Calculated properties

orthorhombic Cu1 Ru4 (Immm), -1.2% (001) biaxial strain by PBEsol -> theoretical band gap 0.00 eV
monoclinic Co2 Fe5 Ni5 (C2/m) by PBEsol -> atomic volume 10.8 Å³ per atom
LiSb3O4F2 (Amm2) by PBEsol (remark: doubtful: two programs disagree under PBEsol) -> hole effective mass (harmonic mean over directions) 2.279 m0
TiVMo2N2 (Amm2) by r²SCAN -> DOS within ~0.2 eV of E_F 0.588 states/eV per atom
tetragonal Al2 Ni1 Ti1 (P4/mmm) by RPA@r2SCAN -> formation energy per atom -0.52 eV/atom
cubic Cd1 Pd7 (Fm-3m) by r²SCAN -> longitudinal sound velocity v_l (polycrystalline) 4.480 km s⁻¹, shear sound speed (polycrystalline) 1.999 km s⁻¹, θ_D from elastic constants 269.7 K
monoclinic Ga3 Sb1 Se2 Te4 (Pm) by Hartree-Fock (remark: doubtful) -> optical extinction coefficient at a wavelength of 589 nm 0.000
monoclinic ordered Cd0.2Zn0.8Se0.6Te0.4 (Cm) by r²SCAN -> θ_D from elastic constants 235.5 K
Fe3PtNi12 (P4/mmm) by PBEsol -> compression modulus 229 GPa
orthorhombic Al4 Co1 Ir1 Pt2 (Cmmm) by r²SCAN -> formation energy per atom -0.88 eV/atom
cubic C4H12Br4FeP (F-43m), external pressure of 1 GPa by LDA -> total magnetic moment per atom 0.23 μB per atom
monoclinic C3 Cl3 N3 (C2/c) by DD-r2SCANH -> theoretical minimum direct band gap 7.533 eV
tetragonal Pt1 Rh1 W6 (P4/mmm), uniaxial [001] strain of +1% by PBEsol -> atomic volume 15.3 Å³ per atom
triclinic C2H7ClN4O4S (P-1) by MACE-MPA-0+D3(BJ) (machine-learned potential) -> atomic volume 11.4 Å³ per atom; vs lab value: volume = 11.04 Å³/atom (295 K, diffraction)
hexagonal Ag4 Sr1 Zn1 (P-6m2), biaxially strained by +3% in the (0001) plane, cell otherwise fixed by r²SCAN -> DOS within ~0.2 eV of E_F 0.415 states/eV per atom, E_strained − E_unstrained 15.70 meV atom⁻¹, mean biaxial stress (tension positive) 3.633 GPa
rhombohedral ordered Sn0.5Si3.5Ge3C (R3m), -1.6% (0001) biaxial strain by PBEsol -> E_strained − E_unstrained 6.286 meV atom⁻¹, mean biaxial stress (tension positive) -3.360 GPa
trigonal C1 Ge3 Sn4 (P3m1) by r²SCAN -> unit-cell parameter a 4.110 Å, c lattice constant 13.90 Å, ρ 5.755 g/cm³, average nearest-neighbor distance ⟨d_NN⟩ 2.452 Å, minimum first-shell coordination distance d_min of Ge 2.500 Å, distance from Ge to its farthest first-shell neighbor 2.669 Å
triclinic Ge1 Hg3 O4 (P1) by r2SCAN+D3(BJ) -> atomic volume 17.3 Å³ per atom
YSc3InN5 (Imm2) by GW (G₀W₀@HSE06) -> theoretical minimum direct band gap 1.812 eV, median optical excitation energy 6.262 eV
SiGe (P3m1) by r²SCAN -> atomic volume 21.3 Å³ per atom
ZrSn2S6 (P-31m) by vdW-DF -> formation energy per atom -0.94 eV/atom
trigonal Hg1 Mg2 S3 (P3m1), using the PbMg2S3 cell parameters by HSE06 -> average nearest-neighbor distance ⟨d_NN⟩ 2.551 Å, average of the 4 shortest interatomic distances from the Hg site 2.631 Å
2H-silicon by LDA -> atomic volume 19.6 Å³ per atom; vs lab value: Si (Fd-3m): volume = 20.02 Å³/atom (300 K, diffraction)
hexagonal Co1 Fe1 In1 (P63/mmc) by MACE-MPA-0 (machine-learned potential) (remark: without LO-TO splitting) -> highest-frequency Γ mode without LO–TO splitting 235 cm-1
rock-salt erbium phosphide, biaxially strained by +3.6% in the (110) plane, cell otherwise fixed by PET-OMat-S (machine-learned potential) (remark: not the ground state) -> E_strained − E_unstrained 34.95 meV atom⁻¹, mean biaxial stress (tension positive) 6.553 GPa
rhombohedral Pb7 S3 Se3 Te1 (R3m) by MS-PBEl (remark: doubtful: it includes the strain energy of another functional's geometry) -> formation energy per atom -0.45 eV/atom
W2MoSe6 (P-6m2), at 2 GPa by PBEsol+DMFT -> maximum dynamically screened moment of a d shell in the paramagnetic state 0.000 Bohr magnetons, max. d-shell μ_inst 1.752 Bohr magnetons
monoclinic Mn2 Ni1 Pd3 (C2/m) by MACE-MPA-0 (machine-learned potential) -> atomic volume 14.6 Å³ per atom
orthorhombic Au1 Cs1 S3 U1 (Cmcm) by HSE06 -> total magnetic moment per atom 0.33 μB per atom
Ga6SbN2As5 (Cm) by HSE06 -> theoretical minimum direct band gap 0.918 eV
tetragonal ordered Ba0.5Sr0.5HfO3 (P4/mmm) by r2SCAN+rVV10 -> theoretical minimum direct band gap 4.305 eV
rhombohedral F6 In1 Zn1 (R-3), uniaxial [0001] strain of +1.2% by LDA -> DOS within ~0.2 eV of E_F 1.342 states/eV per atom